DFT results

Sn3Si2 (space group I4_1/amd, tetragonal) | HSE | atomic volume: 28.4 Å^3/atom
HfTa3Pd2Sb6 (space group Fmm2) | r²SCAN | atomic volume: 20.8 Å^3/atom
pyrochlore scandium disilicate, external pressure of 8 GPa | MS0 | atomic volume: 8.9 Å^3/atom [lab value: Sc2Si2O7 (C2/m) at ambient pressure: volume 11.47 Å³/atom (diffraction)]
Hf2GeN (space group P6_3/mmc, hexagonal) | AM05 | atomic volume: 14.8 Å^3/atom
Ti5Ta (space group P-1, triclinic) | SevenNet-l3i5 (machine-learned potential) | atomic volume: 17.4 Å^3/atom
inverse perovskite Sc3InN | TM | atomic volume: 17.6 Å^3/atom [lab value: volume 17.60 Å³/atom (diffraction)]
LaSe2 (space group C2/m) | WC | atomic volume: 28.6 Å^3/atom
NaLiGa2Se4 (space group I-4, tetragonal) | r²SCAN | atomic volume: 25.2 Å^3/atom
La2Pd2GeAs (space group P-6m2), at 4 GPa | BEEF-vdW | atomic volume: 22.2 Å^3/atom
CaIn4Sb2 (space group C2/m) | GGA-PBEsol | atomic volume: 26.2 Å^3/atom
W2Mo (space group Cmmm, orthorhombic) | GAM | atomic volume: 15.8 Å^3/atom
YCoBN (space group P4/nmm, tetragonal) | DFT-LDA | atomic volume: 10.7 Å^3/atom